Simulation summary

La2Ni2GeP in P-6m2 was studied in r²SCAN, where its volume equals 20.2 Å³ per atom.

Within r²SCAN, In4GaSb5 in Imm2 (-2.4% biaxial strain in the (001) plane) is found to have a longest Sb–neighbour distance in the first coordination sphere of 2.824 angstrom and an out-of-plane strain ε⊥ for the (001) orientation of 2.384 %.

Within HSE06, indium monophosphide (applied [110]–[001] shear of +1.2%) is found to have a calculated electronic band gap of 1.35 eV. Experimentally, unstrained InP (zincblende, F-43m) has a band gap of 1.34 eV (300 K).

Within HSE06+D3(BJ), ordered Hf0.75Zr0.25S2 in P-3m1 (remark: without LO-TO splitting) is found to have a maximum zone-center phonon frequency (no LO-TO splitting) of 345 1/cm.

Ba2CuAgCd2S5 in Cm was studied in HSE06, where its lowest q = 0 optical phonon frequency ν_opt (minus sign if imaginary) equals 38.10 1/cm.

Within PBEsol, ordered Ge0.25Si0.75 in Pmmn is found to have a calculated electronic band gap of 0.44 eV.

Within PBEsol, SrCuIn2Sn in I4mm is found to have a lowest q = 0 optical phonon frequency ν_opt (minus sign if imaginary) of 55.52 1/cm, a phonon resistivity ρph perpendicular to c at T = 300 K of 10.54 uOhm cm, a phonon-induced electrical resistivity in the c direction at 300 K of 34.57 uOhm cm, a total EPC strength λ of 0.271 and a 300 K electron mean free path of 15.79 nm.

MnP-type tungsten monophosphide was studied in PET-OMAD-S (machine-learned potential), where its volume equals 14.3 Å³ per atom. Experimentally, it has a volume of 14.39 Å³/atom (diffraction).

Within r²SCAN, Mg2Cd3ZnS6 in C222 is found to have an electron effective mass m* of 0.21 m_e.

HfTi2Mo in Immm was studied in PBEsol, where its formation energy from the elements equals -0.07 eV atom⁻¹.

Within r2SCAN+SOC, CsRb2NbSe3Te in Cm (+3% uniaxial strain along [010]) is found to have a calculated electronic band gap of 1.99 eV.

Bi3AsO4F4 in P1 was studied in TASK, where its calculated minimum direct band gap equals 4.860 eV.